Formula	Space group	Method	Remark	Computed band gap [eV]	measured
calcium titanium fluoride (CaTi2F10)	C2/m, no. 12	PBE0	-	7.4	-
Ca7ScTa32O88	P312	HSE06	-	0.0	-
Cu8Hg3Ge4OsTe8S8	Imm2, no. 44	HSE06	-	0.0	-
lead selenide (PbSe)	Cmcm, no. 63	HSE06	-	1.3	PbSe (phase not stated): band gap 0.27 eV (300 K, at L point)
Pb8SnGe7F48	P-1	PBE0	-	7.2	-
PrTeI	Pmmn, no. 59	HSE06+D3	4f levels left out	2.1	-
Ba2BiTaO6	R-3	HSE06	-	3.6	Ba2BiTaO6 (R-3): band gap 3.2 eV (film, 40 nm, optical absorption)
mercury manganese gallium telluride (Hg4MnGa2Te8)	I-4m2, no. 119	r2SCAN+rVV10	-	0.7	-
Sc2Tc intermetallic	I4/mmm, no. 139	PBEsol	-	0.0	-
sodium molybdenum oxide (NaMoO3)	P2_1/c, no. 14	r2SCAN+U	-	0.0	-
PbZrO3	Amm2	HSE06	-	3.7	-
ordered Mg0.8Zn0.2Se	P3m1, no. 156	an optimally tuned hybrid with spin-orbit coupling	-	3.8	-
chalcopyrite AgGaS2	-	DD-RSH-CAM with spin-orbit coupling	-	2.9	band gap 2.64 eV (300 K, direct, absorption)
ordered Ga0.75Al0.25Se	P6_3mc, no. 186	DD-RSH-CAM with spin-orbit coupling	-	2.1	-
lutetium bismuth telluride (LuBiTe3)	R3m, no. 160	HSE06 with spin-orbit coupling	-	0.1	-
ordered Ga0.875Al0.125As	F-43m, no. 216	HSE06	-	1.6	-